According to PBEsol, the (100) surface plane of BiRh2La2 (P4/mbm, No. 127) (slab thickness = 3.8 Å) has a calculated energy gap of 0.00 eV. At the HSE06 level, Cd3BeTe4 (P-43m, No. 215) shows a calculated energy gap of 2.06 eV. At the HSE06@PBE level, the (111) surface plane of antifluorite dimagnesium germanide (Fm-3m, No. 225) (slab thickness = 14.7 Å) shows a calculated energy gap of 0.85 eV. As measured, bulk Mg2Ge (Fm-3m) has a band gap of 0.53 eV (300 K, indirect). According to r2SCAN, a (11-20)-oriented slab of Au3Pt (~7 Å slab cut parallel to {110} of the cubic parent structure, with Ni occupying the outermost Au sites) has a calculated energy gap of 0.00 eV. At the LAK level, Gd2S3-type yttrium sesquioxide shows a calculated energy gap of 3.47 eV. Measurements on Y2O3 (Ia-3) find a band gap of 5.5 eV. According to HSE12s, a 2D slab of SnZr4Se10 (C2/m, No. 12) (2L) has a calculated energy gap of 0.97 eV. According to HSE06, the (11-20) surface plane of ordered Cd0.6Hg0.4Se (R3m, No. 160) (slab thickness = 8.6 Å) has a calculated energy gap of 1.74 eV. At the r²SCAN+SOC level, Zn3Ir2Ti3 (P-62m, No. 189) shows a calculated energy gap of 0.00 eV. At the HSE06 level, the (11-20) surface plane of BaLiP (P-6m2, No. 187) (slab thickness = 17.5 Å) shows a calculated energy gap of 1.21 eV. At the PBEsol level, SmPdP (P63/mmc) shows a calculated energy gap of 0.00 eV. According to PBEsol, a (001)-oriented slab of Sn4Ir4In2Ca (~14 Å thick, indexed on the ordered crystal's axes) has a calculated energy gap of 0.00 eV. According to HSE06, a (111)-oriented slab of In2Ti6N (film thickness ~10 Å, plane indexed on the ordered lattice, Al replacing the outermost In atoms) has a calculated energy gap of 0.00 eV. According to HSE06, a (100)-oriented slab of Tl2HSBr (film thickness ~12 Å, plane indexed on the ordered lattice, K replacing the outermost Tl atoms) has a calculated energy gap of 2.78 eV. According to LDA, Ga3Zn7 (P-1, No. 2) has a calculated energy gap of 0.00 eV. According to HISS, the (010) surface plane of AgPd3Te (P21/m, No. 11) (slab thickness = 9.4 Å) has a calculated energy gap of 0.00 eV. According to r2SCAN, InMoCr4V6 (Immm, No. 71) has a calculated energy gap of 0.00 eV. According to N12, Nb4Sr4BaO15 (P3m1, No. 156) has a calculated energy gap of 2.79 eV. According to PBEsol, BiSb3Te6 (Imm2, No. 44) has a calculated energy gap of 0.00 eV. In the lab, BiSb3Te6 (alloy, R-3m) shows a band gap of 0.17 eV (FTIR absorption edge). According to LDA, HgZn3BeTe5 (P1, No. 1) has a calculated energy gap of 0.97 eV. At the LDA level, the (100) surface plane of ZnMg2S2Se (Cmc21, No. 36) (slab thickness = 11.9 Å) shows a calculated energy gap of 2.58 eV. At the HSE06 level, a (110)-oriented slab of IrMo (~10 Å slab cut parallel to {100} of the cubic parent structure, with Rh occupying the outermost Ir sites) shows a calculated energy gap of 0.00 eV. At the HSE06 level, SnPbSr2O (P4/mmm, No. 123) shows a calculated energy gap of 0.00 eV. At the HSEsol level, a 2D slab of As5P (Aem2, No. 39) (1 ML) shows a calculated energy gap of 1.05 eV. According to HSE06, AlGa2Rh4Y (R-3m, No. 166) has a calculated energy gap of 0.00 eV.